{"compound": "beta-MnS", "space_group": "F-43m, no. 216", "measured": "ordered moment 5 μB (β, for Mn, 4.7 K)", "method": "r2SCAN+rVV10", "max. atomic moment [μB]": 4.09, "μ_0M_s [T]": 0.00, "E(lowest non-FM order) − E(FM) [meV per magnetic atom]": -210}
{"compound": "Co₃Si", "space_group": "Fm-3m, no. 225", "system": "transition: Curie", "method": "r2SCAN linear response, Monte Carlo", "TC (linear response) [K]": 1132}
{"compound": "KSnAs", "space_group": "P-43m, no. 215", "method": "DFT (r2SCAN)", "net spin moment [μB per atom]": 0.00}
{"compound": "Cs2LiLaBi2", "space_group": "P3m1", "method": "hybrid DFT (HSE06)", "computed Eg [eV]": 0.00}
{"compound": "Ni₂MnF₆", "space_group": "P312, no. 149", "method": "DFT (PBE)", "max. atomic moment [μB]": 4.08, "μ_0M_s [T]": 0.55, "E(lowest non-FM order) − E(FM) [meV per magnetic atom]": -99}
{"compound": "double perovskite Sr₂MgOsO₆", "method": "DFT (r2SCAN)", "density [g/cc]": 6.60, "energy above the convex hull of competing phases [meV/atom]": -67, "E_coh per atom [eV atom⁻¹]": 5.52, "total density of states (TDOS) at EF [per eV per atom]": 0.34}
{"compound": "HoPtSn", "space_group": "P-62m, no. 189", "method": "DFT (PBE)", "remark": "4f moments left out", "net spin moment [μB per atom]": 0.00}
{"compound": "Hf8B3Te6", "space_group": "R-3m", "method": "r2SCAN+rVV10", "V/N [Å³ per atom]": 20.8}
{"compound": "Sc₂CBi", "space_group": "P6₃/mmc, no. 194", "method": "DFT (r2SCAN)", "shear modulus G [GPa]": 54, "E-modulus [GPa]": 137}
{"compound": "Sr₄MnO₅", "space_group": "C2, no. 5", "method": "r2SCAN+U", "max. atomic moment [μB]": 4.15, "μ_0M_s [T]": 0.00, "E(lowest non-FM order) − E(FM) [meV per magnetic atom]": -53.7}
{"compound": "LiO₃", "space_group": "Imm2, no. 44", "method": "r2SCAN+rVV10", "density [g/cc]": 2.41, "E_coh per atom [eV atom⁻¹]": 3.25}
{"compound": "U2TiO6", "space_group": "Ccce", "method": "DFT (r2SCAN)", "average discharge voltage to a 0.05 V cutoff vs. Li metal [V]": 0.33, "specific capacity for lithium down to 0.05 V [mAh/g]": 519, "volume expansion on discharge to 0.05 V vs. Li metal [%]": 73}
{"compound": "Li₃Nd₂ErSe₂S₄", "space_group": "P-3m1, no. 164", "method": "DFT (r2SCAN)", "V/N [Å³ per atom]": 22.4}
{"compound": "NaNO", "space_group": "P-1", "method": "r2SCANh", "computed Eg [eV]": 3.62}
{"compound": "CsNiF₄", "space_group": "P4/mmm, no. 123", "method": "r2SCAN+U", "computed Eg [eV]": 1.30}
{"compound": "CaZn₂N₂", "space_group": "P-3m1, no. 164", "method": "an optimally tuned hybrid (PBE-based)", "tuned amount of Fock exchange in the short range [%]": 16.3, "spread Ω of the Wannier function used in the optimal tuning [Å²]": 2.66}
{"compound": "SrCu4Sn2", "space_group": "I4/mcm", "method": "DFT (r2SCAN)", "computed Eg [eV]": 0.00}
{"compound": "NaNi₂S₂", "space_group": "I4/mmm, no. 139", "method": "DFT (r2SCAN)", "net spin moment [μB per atom]": 0.00}
{"compound": "PbHfBr₆", "space_group": "P-31c, no. 163", "method": "hybrid DFT (HSE06)", "computed Eg [eV]": 3.06}
{"compound": "Cs₃AcF₆", "space_group": "R-3, no. 148", "method": "DFT (r2SCAN)", "density [g/cc]": 4.25, "energy above the convex hull of competing phases [meV/atom]": 57, "E_coh per atom [eV atom⁻¹]": 4.58}
{"compound": "NiVSe", "space_group": "Pnma, no. 62", "system": "no spin", "method": "DFT (PBE)", "computed Eg [eV]": 0.00}
{"compound": "BiCrS₃", "space_group": "Cmcm, no. 63", "method": "DFT (PBE)", "max. atomic moment [μB]": 2.61, "μ_0M_s [T]": 0.00, "E(lowest non-FM order) − E(FM) [meV per magnetic atom]": -6}
{"compound": "CuCl₂", "space_group": "I-42d, no. 122", "measured": "CuCl2 (C2/m): ordered moment 0.5 μB (for Cu, at 2 K, by neutron diffraction, on a powder)", "method": "r2SCAN+rVV10", "max. atomic moment [μB]": 0.53, "μ_0M_s [T]": 0.00, "E(lowest non-FM order) − E(FM) [meV per magnetic atom]": -13}
{"compound": "NiRuBe2", "space_group": "Fm-3m", "method": "DFT (r2SCAN)", "computed Eg [eV]": 0.00}